Calculated properties

Q: What does r2SCAN+rVV10 give for trigonal KNaPuBr6 in P-31c?
A: The cell volume per atom is 35.2 A^3/atom.

Task: estimate the r2SCAN meta-GGA result for tetragonal Ti2Co3Zn in P4/mmm.
Answer: cell volume per atom 12.7 A^3/atom

Task: estimate the r2SCAN meta-GGA result for orthorhombic Ba6Sr5Mg in Immm.
Answer: cell volume per atom 58.1 A^3/atom

Task: estimate the r2SCAN meta-GGA result for orthorhombic PbTiS3 in Pnma.
Answer: cell volume per atom 22.1 A^3/atom

Task: estimate the r2SCAN meta-GGA result for Sc12MgNi6 in Im-3.
Answer: cell volume per atom 19.6 A^3/atom

Task: estimate the r2SCAN+rVV10 result for rhombohedral Rb3Y3USe8 in R-3m.
Answer: cell volume per atom 32.1 A^3/atom

Task: estimate the r2SCAN+U+rVV10 result for orthorhombic Rb2VCl5 in Fmm2.
Answer: cell volume per atom 30.5 A^3/atom

Task: estimate the r2SCAN meta-GGA result for hexagonal HfTiCAs in P63mc.
Answer: cell volume per atom 14.6 A^3/atom

Task: estimate the r2SCAN+rVV10 result for cubic SrEuAuSb in F-43m.
Answer: cell volume per atom 29.0 A^3/atom

Task: estimate the r2SCAN+rVV10 result for C32H36Br2N4 in P-1.
Answer: cell volume per atom 8.9 A^3/atom

As measured, Se (P21/c) has a volume of 29.25 Å³/atom (150 K, diffraction).
Q: What does r2SCAN+rVV10 give for monoclinic Se in C2/c?
A: The cell volume per atom is 28.9 A^3/atom.

Task: estimate the r2SCAN meta-GGA result for YAu2Zn2Ga2 in R-3m.
Answer: cell volume per atom 18.2 A^3/atom

Task: estimate the r2SCAN meta-GGA result for cubic Rb2BiPuO6 in Fm-3m.
Answer: cell volume per atom 16.4 A^3/atom

Q: What does r2SCAN meta-GGA give for TaNb3Cr8 in P3m1?
A: The cell volume per atom is 13.8 A^3/atom.

Q: What does r2SCAN meta-GGA give for tetragonal ScRh2Ge in I4/mmm?
A: The cell volume per atom is 14.9 A^3/atom.

Task: estimate the r2SCAN meta-GGA result for rhombohedral Sc3Zn7Al2 in R-3m.
Answer: cell volume per atom 16.4 A^3/atom

Task: estimate the r2SCAN meta-GGA result for Zr2MnGe2 in C2/m.
Answer: cell volume per atom 17.8 A^3/atom

Measurements on Bi5O7I (C2/m) find a volume of 18.93 Å³/atom (diffraction).
Task: estimate the r2SCAN+rVV10 result for monoclinic Bi5O7I in C2/m.
Answer: cell volume per atom 18.7 A^3/atom

Q: What does r2SCAN meta-GGA give for tetragonal SrRhIrAs2 in I-4m2?
A: The cell volume per atom is 20.1 A^3/atom.

Task: estimate the r2SCAN+rVV10 result for Fr2Se2O5 in Cm.
Answer: cell volume per atom 22.0 A^3/atom

Q: What does r2SCAN meta-GGA give for hexagonal Hf5PdSn3 in P63/mcm?
A: The cell volume per atom is 20.8 A^3/atom.

Q: What does r2SCAN meta-GGA give for rhombohedral Sc4Rh2PdGa in R-3m?
A: The cell volume per atom is 17.5 A^3/atom.

Task: estimate the r2SCAN+rVV10 result for orthorhombic Cs2Li2VTe4 in C222.
Answer: cell volume per atom 35.3 A^3/atom

Q: What does r2SCAN meta-GGA give for orthorhombic SrPd2Ga5 in Immm?
A: The cell volume per atom is 18.8 A^3/atom.

Task: estimate the r2SCAN+rVV10 result for monoclinic Ba3In2As4 in C2/m.
Answer: cell volume per atom 31.2 A^3/atom

Task: estimate the r2SCAN+rVV10 result for triclinic C13H11BF2N2O in P-1.
Answer: cell volume per atom 9.5 A^3/atom

Q: What does r2SCAN meta-GGA give for monoclinic RbTmP4O12 in P21/c?
A: The cell volume per atom is 13.1 A^3/atom.

Q: What does r2SCAN meta-GGA give for Mn6ZnGe6 in P6/mmm?
A: The cell volume per atom is 14.4 A^3/atom.

Q: What does r2SCAN+rVV10 give for rhombohedral Tl2BaO2 in R-3m?
A: The cell volume per atom is 22.2 A^3/atom.

Task: estimate the r2SCAN+rVV10 result for rhombohedral Sc3In3HfSe8 in R-3m.
Answer: cell volume per atom 26.1 A^3/atom

Task: estimate the r2SCAN meta-GGA result for tetragonal MoIrGa in I4mm.
Answer: cell volume per atom 14.5 A^3/atom

Q: What does r2SCAN meta-GGA give for trigonal V2W in P-3m1?
A: The cell volume per atom is 14.2 A^3/atom.